Ba2YbSbO6 (Fm-3m): theory against experiment

Lattice constant a: measured: 8.368 Å (X-ray powder diffraction) | calculated: DFT-PBE 8.447 Å
Volume: measured: 14.65 Å³/atom (diffraction) | calculated: DFT-PBE 15.07 Å³/atom; DFT (r2SCAN) 14.71 Å³/atom; MACE-MPA-0+D3(BJ) (machine-learned potential) 15.32 Å³/atom